At the PBEsol on HSE06 bands + spin-orbit coupling level, zinc-blende GaAs [F-43m] shows a one-third of the trace of the electron mobility tensor at 300 K of 9152 cm²/(V s), a mean μ_e in the strained plane at 300 K of 9152 cm²/(V s), an electron mobility perpendicular to the strained plane at 300 K of 9152 cm²/(V s), a hole mobility μ_h at 300 K (averaged over directions) of 401.4 cm²/(V s), an average hole mobility in the strained plane at 300 K of 401.4 cm²/(V s) and an out-of-plane hole mobility at 300 K (normal to the strain plane) of 401.4 cm²/(V s). When it is measured, the electron mobility is 8800 cm²/(V s) (cubic) and the hole mobility is 400 cm²/(V s) (bulk).
According to DFT-PBEsol, WC-type NbN (remark: doubtful) has an ab-plane electron-phonon resistivity at 300 K of 27.42 uOhm cm, a phonon-limited resistivity along the c axis at 300 K of 39.02 uOhm cm, a total EPC strength λ of 0.101 and an electron MFP at 300 K of 21.27 nm. Measurements on NbN (cubic, Fm-3m) find a resistivity of 58 μΩ cm. Measurements on NbN (phase not stated) find an electron–phonon coupling constant of 0.95 (femtosecond pump-probe reflectivity). Measurements on NbN (δ, cubic, B1 (rock-salt), Fm-3m) find a resistivity of 60 μΩ cm.
According to DFT-r2SCAN, L11 PtCu [R-3m] has a ρλ figure of merit for c-axis transport of 15.39 10⁻¹⁶ Ω m².
At the DFT-PBEsol level, γ-MoC [P-6m2] (-1.5% uniaxial strain along [11-20]) shows a total EPC strength λ of 0.175 and an electron MFP at 300 K of 23.63 nm. Measurements on unstrained MoC (phase not stated) find an electron–phonon coupling constant of 0.67.
At the PET-OMAD-S (machine-learned potential) level, tetragonal Ge5Si [I-4m2] (remark: without LO-TO splitting) shows a highest Γ-point phonon frequency of 382 cm⁻¹.
According to DFT-PBEsol, beta-AgI (P = 2 GPa) has an elastic stiffness constant C33 of 57.35 GPa, an elastic stiffness constant C44 of 3.69 GPa, a Poisson's ratio ν_H in the Hill approximation of 0.451, a longitudinal wave speed c_L in a polycrystal of 2.872 km/s, a transverse acoustic velocity v_T in polycrystalline form of 0.861 km/s and a Debye temperature (elastic) of 92.20 K. Measurements on AgI (B3, F-43m) at ambient pressure find a longitudinal speed of sound of 2.28 km/s (polycrystal) and a transverse speed of sound of 0.86 km/s (polycrystal). Measurements on AgI (wurtzite, P63mc) at ambient pressure find a C33 of 35.4 GPa (298 K). Measurements on AgI (β, P63mc) at ambient pressure find a C44 of 3.73 GPa (single crystal, 298 K, constant electric field), a Poisson's ratio of 0.4 and a Debye temperature of 116 K (single crystal).
According to rSCAN, zinc-blende ZnS has a cell volume per atom of 19 A^3/atom. As measured, it has a volume of 19.09 Å³/atom (diffraction).
At the DFT-PBE level, cubic Fe [Fm-3m] (remark: doubtful) shows a near-Fermi-level density of states (DOS, window half-width ≈ 0.2 eV) of 1.706 states/eV per atom and a mean Fermi velocity ⟨v_F⟩ of 3.597 10⁵ m/s.
At the DFT-PBEsol level, rhombohedral GeC [R-3m] ((0001)-plane biaxial strain: -2.4%) shows a cell volume per atom of 12 A^3/atom.
At the B3LYP level, tetragonal InBN2 [P-4m2] (+1% (001) biaxial strain, out-of-plane dimension fixed) shows a calculated E_g (direct) of 2.420 eV.
According to DFT-r2SCAN, zinc-blende GaP has a cell volume per atom of 21 A^3/atom. In experiments on it, the volume is 20.24 Å³/atom (diffraction).
According to PET-OMAD-S (machine-learned potential), scheelite-type SrMoO4 [I41/a] has an elastic stiffness constant C44 of 32.93 GPa, a Poisson's ratio ν_H in the Hill approximation of 0.298, a longitudinal wave speed c_L in a polycrystal of 4.853 km/s, a transverse acoustic velocity v_T in polycrystalline form of 2.603 km/s and a Debye temperature (elastic) of 356.1 K. As measured, it has a C44 of 34.9 GPa (tetragonal, single crystal, 298 K), a Poisson's ratio of 0.278 (298 K, Hill average from single-crystal elastic constants, ultrasonic pulse), a longitudinal speed of sound of 5.106 km/s (298 K, Hill average from single-crystal elastic constants, ultrasonic pulse), a transverse speed of sound of 2.83 km/s (298 K, Hill average from single-crystal elastic constants, ultrasonic pulse) and a Debye temperature of 252 K (scheelite, from elastic constants).
According to DFT-PBEsol, rhombohedral ScAu [R-3m] has an elastic stiffness constant C33 of 192.9 GPa, an elastic stiffness constant C44 of 36.12 GPa, a Poisson's ratio ν_H in the Hill approximation of 0.343, a longitudinal wave speed c_L in a polycrystal of 4.026 km/s, a transverse acoustic velocity v_T in polycrystalline form of 1.968 km/s and a Debye temperature (elastic) of 247.1 K.
According to DFT-r2SCAN, matlockite-type LaOCl has a lattice parameter a of 4.114 angstrom, a unit-cell parameter c of 6.939 angstrom, a ρ_calc of 5.382 g cm⁻³ and a mean nearest-neighbour (NN) spacing of 2.648 angstrom. As measured, LaOCl (P4/nmm) has a = 4.117, c = 6.881 Å and a density of 5.41 g/cm³.
According to DFT-PBEsol, O3-type NaCoO2 (P = 7.5 GPa) has a minimum optical phonon frequency ω_min at the Γ point (imaginary modes negative) of 225.2 cm⁻¹, a direction-averaged lattice contribution to the thermal conductivity at 300 K of 46.49 W/m·K, a κ_L (⊥ c, 300 K) of 60.38 W/m·K, a lattice thermal conductivity in the c direction at 300 K of 18.69 W/m·K and a lattice thermal conductivity (κ_xx + κ_yy + κ_zz)/3 at 300 K with one isotope per element of 46.52 W/m·K. As measured, NaCoO2 (R-3m) at ambient pressure has a thermal conductivity of 37 W/(m K) (in the basal plane, 300 K).
According to PET-OMAD-S (machine-learned potential), tetragonal Hf3ZrN4 [P4/mmm] has an elastic stiffness constant C44 of 112.1 GPa, a Poisson's ratio ν_H in the Hill approximation of 0.257, a longitudinal wave speed c_L in a polycrystal of 6.128 km/s, a transverse acoustic velocity v_T in polycrystalline form of 3.505 km/s and a Debye temperature (elastic) of 514.1 K.
At the PBEsol+D3(BJ) level, stishovite (SiO2) [P42/mnm] (uniaxially strained by +1% along [110]) shows an energy relative to the unstrained structure of 1.466 meV atom⁻¹ and a stress along the uniaxial loading direction (positive for tension) of 5.843 GPa.
At the DFT (LDA) level, tetragonal TiVB2 [P4/mmm] shows a near-Fermi-level density of states (DOS, window half-width ≈ 0.2 eV) of 0.371 states/eV per atom and a mean Fermi velocity ⟨v_F⟩ of 5.985 10⁵ m/s.
According to PET-MAD-S 1.6 (machine-learned potential), zinc-blende AlAs (uniaxially strained by +0.5% along [001]) has a cell volume per atom of 23 A^3/atom. As measured, unstrained AlAs (F-43m) has a volume of 22.67 Å³/atom (diffraction).
According to optB88-vdW, hexagonal Li2CuP [P63/mmc] has a near-Fermi-level density of states (DOS, window half-width ≈ 0.2 eV) of 0.082 states/eV per atom.
At the DFT-PBEsol level, perovskite KMgF3 [Pm-3m] (P = 9 GPa) shows a lattice parameter a of 3.858 angstrom, a ρ_calc of 3.482 g cm⁻³, a mean nearest-neighbour (NN) spacing of 2.089 angstrom, a d_min(K–first shell) of 2.728 angstrom, a distance from K to its farthest first-shell neighbor of 2.728 angstrom and a ΔV/V of -9.240 %. Experiment gives KMgF3 (cubic perovskite, Pm-3m) at ambient pressure a density of 3.188 g/cm³ (293 K, X-ray density). Experiment gives KMgF3 (perovskite, Pm-3m) at ambient pressure a = 3.973 Å (pseudocubic one-formula cell).
According to PET-MAD-S 1.6+D3(BJ) (machine-learned potential), delafossite AgInO2 ((0001)-plane biaxial strain: -0.5%) has a cell volume per atom of 14 A^3/atom. When unstrained AgInO2 (R-3m) is measured, the volume is 14.63 Å³/atom (diffraction).
At the DFT (LDA) level, ZrRuNiSi2 [I-4m2] shows a cell volume per atom of 14 A^3/atom.
According to DFT-PBEsol, cubic Li8Se3S [Pm-3m] has a ρ_calc of 2.658 g cm⁻³, a mean nearest-neighbour (NN) spacing of 2.513 angstrom, a lattice parameter a of 5.874 angstrom, an average distance d_avg from S to the 8 nearest atoms of 2.498 angstrom and an average distance d_avg from Se to the 8 nearest atoms of 2.559 angstrom.